Calculated properties

Task: estimate the rev-vdW-DF2 result for SnO (Pca21).
Answer: average electron effective mass 0.53 mₑ

Q: What does PBEsol+DMFT give for Fe13InGa2 (Amm2)?
A: The highest long-lived on-site d-electron moment in the paramagnetic (PM) phase is 2.349 μB and the maximum equal-time d-shell moment is 2.628 μB.

Task: estimate the DFT-HSE06 result for the (11-20) surface of Hf2ZrSiC4 (P3m1) (5.2 Å film).
Answer: calculated E$_g$ (direct) 1.203 eV

Q: What does DFT-HSE06 give for a (100)-oriented SrNi$_2$Si$_2$N surface (I4/mmm) (7.6 Å film) (remark: doubtful: it includes the strain energy of another functional's geometry)?
A: The γ$_{surf}$ is 1.38 J/m².

Q: What does r²SCAN+SOC give for a (001)-oriented RhPtPd$_4$ surface (C2/m) (4.2 Å film)?
A: The vacuum work function is 5.27 eV.

Task: estimate the DFT-PBEsol result for a (001)-oriented slab of CrPd$_4$ (about 8 Å thick) (remark: not the ground state).
Answer: net magnetization 0.66 μ_B/atom

Q: What does DFT-r2SCAN give for a neutral N interstitial in NbCuAl2 (P4/mmm) (32-atom cell)?
A: The DOS within ~0.4 eV of E$_F$ is 0.283 states/eV per atom.

Q: What does DFT-r2SCAN give for Al5P2As2Sb (Cm)?
A: The calculated bandgap is 1.18 eV.

Q: What does DFT-PBEsol give for Cs$_2$OsCl$_5$Br (I4mm)?
A: The polycrystalline shear wave velocity is 1.190 km s⁻¹ and the elastic Debye temperature θ$_D$ is 127.3 K.

Task: estimate the DFT (LDA) result for ordered PbS$_{0.4}$Se$_{0.6}$ (Immm).
Answer: calculated E$_g$ (direct) 0.310 eV

Task: estimate the MACE-MPA-0 (machine-learned potential) result for Ba$_2$Sc$_2$Cu$_2$Te$_3$Se$_3$ (Cm).
Answer: polycrystalline shear wave velocity 1.944 km s⁻¹ and elastic Debye temperature θ$_D$ 213.0 K

Task: estimate the DFT-r2SCAN result for a neutral nickel antisite on the iron site in FePdNi (I4mm) (27-atom cell, from the pure elements).
Answer: defect formation enthalpy ΔH$_f$ -0.06 eV

Q: What does r²SCAN-L give for GdNi$_4$In (F-43m)?
A: The net magnetization is 1.17 μ_B/atom.
In the lab, it shows a saturation moment per atom of 1.15 μB (powder, 2 K, SQUID magnetometry).

Q: What does HSE12 give for a (101)-oriented slab of Au$_2$In (about 9 Å thick, with Sn for the outermost In)?
A: The vacuum work function is 4.68 eV.

Task: estimate the DFT-r2SCAN result for Ga substituting for Au (site 1 of 3) in Mg4YAu5 (P4/mmm) (1 in 20).
Answer: mean distance between the dopant and its 14 nearest neighbours 3.048 Å and atomic volume change ΔΩ/Ω$_0$ 0.265 %

Q: What does DFT-HSE06 give for Ge substituting for Al in LiHfPtAl (F-43m) (1 in 8)?
A: The calculated maximum gap around the Fermi energy is 1.769 eV and the calculated HOMO-LUMO energy gap ΔE$_{HL}$ is 0.000 eV.